[HSE06+D3(BJ)] trigonal HgInTeI (space group P3m1): calculated band gap = 1.43 eV
[mBEEF] monoclinic SrBiO₂Br (space group P2₁/m): calculated band gap = 3.95 eV
[BEEF-vdW] tetragonal Hf₃Ru₂Pd intermetallic (space group P4/mmm), (110) slab, 9.0 Å thin film (remark: doubtful: it includes the strain energy of another functional's geometry): surface energy = 1.95 J/m²
[GGA-PBEsol] tetragonal LaVO₄, Nb on the La site (Nb_La), 1/6 substitution: lattice constant a = 7.329 Å, lattice constant c = 6.382 Å, mean distance from the doped site to its 8 nearest neighbours = 2.230 Å, change in volume per atom = -4.344 %
[LDA] Mg2SnSiAs4 (space group I-4), (100) surface, 6.0 Å film: ionization potential = 5.10 eV
[r²SCAN] rhombohedral Ta₇Rh₆ intermetallic (space group R3̄m), (101̄1) slab, 4.4 Å thin film: work function = 4.19 eV
[HSE] orthorhombic Fe₄Co₄PtNi intermetallic (space group Amm2), (010) slab, 5.4 Å thin film: net moment = 2.19 μB per atom
[HSE] Pd8AuSn2 (space group C2/m), (001) surface, 12.1 Å film: work function = 4.61 eV
[HSE] trigonal W₂SSeTe₂ (space group P3m1), neutral Se monovacancy (VSe), 24-site supercell, all Δμ = 0 relative to the elemental phases (remark: doubtful: it includes the strain energy of another functional's geometry): defect formation energy = 3.44 eV
[r²SCAN] orthorhombic MoRh₂ intermetallic (space group Cmcm), neutral Mo monovacancy (VMo), supercell of 36 atoms: density of states within about 0.4 eV of the Fermi level = 0.878 states/eV per atom
[SCAN+rVV10] TiPd (space group P4/mmm), (110) surface, 21.7 Å film: work function = 4.27 eV
[GGA-PBEsol] magnesium zinc oxide MgZnO₂, (001) thin film, slab thickness ca. 12 Å, Miller indices {110} in the underlying cubic lattice, Cu substitution at the outermost Zn positions: work function = 6.03 eV
[HSE] trigonal Al₆P₅Sb (space group P3m1), S on the P site (SP) (site 5 of 5), 1/15 substitution: calculated widest gap near the Fermi level = 0.461 eV, calculated gap between filled and empty levels = 0.000 eV
[HSE06+D3] La4H3FCl8 (space group Imm2): energy of mixing from LaHCl2 and LaFCl2 in the P63/mmc structure = 2.718 meV/atom
[r²SCAN+D3(BJ)-ATM] orthorhombic strontium ruthenium gallium oxide Sr₄RuGaO₈ (space group Cmmm), neutral Sr monovacancy (VSr) (site 1 of 2), supercell of 28 atoms (remark: not the ground state): net spin moment of the cell = 4 μB, largest spin moment on one atom = 1.240 μB
[HSE] yttrium niobium boride YNb₂B₆, (101̄0) thin film, thickness ≈ 14 Å, indexed as {11-20} in the underlying hexagonal cell, Ta substituted for the outermost Nb: calculated band gap = 0.00 eV
[PET-MAD-S 1.6 (machine-learned potential)] trigonal indium gallium aluminum arsenide InGaAlAs₃ (space group P3m1): shear modulus (Hill average) = 33.34 GPa, Young's modulus (Hill average) = 84.82 GPa, elastic constant C11 = 112.0 GPa, elastic constant C12 = 39.21 GPa, elastic constant C13 = 33.07 GPa, elastic constant C33 = 123.4 GPa
[r²SCAN] triclinic Y₃Sc₂AlPN₅ (space group P1), pair in the middle configuration (remark: doubtful): interaction energy of the pair (negative for attraction) = 0.226 eV
[AM05] CaSnO3 (space group R-3), Na substituting for Ca, 1 in 8: net spin moment of the cell = 0.955 μB, largest spin moment on one atom = 0.064 μB
[GGA-PBEsol] brownmillerite Ca₂Al₂O₅, Ti on the Al site (TiAl) (4-fold site), 1/8 substitution: calculated widest gap near the Fermi level = 2.673 eV, calculated gap between filled and empty levels = 0.546 eV
[r²SCAN] tetragonal Ta₂Nb₂Mn intermetallic (space group I4/mmm): energy of formation = -0.01 eV per atom
[HSE] Ag2GeS3 (space group Imm2): calculated smallest direct gap = 1.016 eV [lab value: Ag2GeS3 (Cmc21): smallest direct gap = 2.13 eV (powder, UV-vis diffuse reflectance)]
[GGA-PBEsol] SrLaCoH6 (space group F-43m): volume = 10.7 Å³ per atom
[GGA-PBEsol] cubic CuZnBi intermetallic (space group F4̄3m), (110) slab, 10.9 Å thin film: work function = 4.36 eV
[GGA-PBEsol] orthorhombic barium manganese nitride Ba₂MnN₄ (space group Fmmm): volume = 14.5 Å³ per atom
[BLYP] monoclinic Ge₂N₂O (space group Cm), Ir on the Ge site (IrGe), 1/12 substitution (remark: doubtful: it includes the strain energy of another functional's geometry): substitution energy = 3.47 eV
[WC] HfTi2N (space group Cmmm), Pb substituting for Ti, 1 in 18 (remark: doubtful: it includes the strain energy of another functional's geometry): substitution energy = 3.33 eV
[AM05] monoclinic calcium lead tin oxide Ca₂PbSnO₆(010) (space group P2₁/c), 8.7 Å thin film: ionization potential = 5.95 eV
[GGA-PBEsol] tetragonal cesium copper manganese chloride Cs₂CuMnCl₆(100) (space group I4/mmm), 7.2 Å thin film: electron affinity = 4.92 eV
[GGA-PBEsol] rhombohedral PdNi₃ intermetallic (space group R3̄m): energy of formation = 0.08 eV per atom
[r²SCAN] Rb2NaScBr6 (space group I4/m), neutral Br interstitial, 30-atom cell: largest shift of a host atom = 1.409 Å
[Stillinger-Weber (force field)] Cd5ZnS2Se4 (space group P31m): elastic constant C44 = 31.36 GPa, Poisson's ratio (Hill average) = 0.254, longitudinal speed of sound in a polycrystal = 4.373 km/s, transverse speed of sound in a polycrystal = 2.512 km/s, elastic Debye temperature = 280.9 K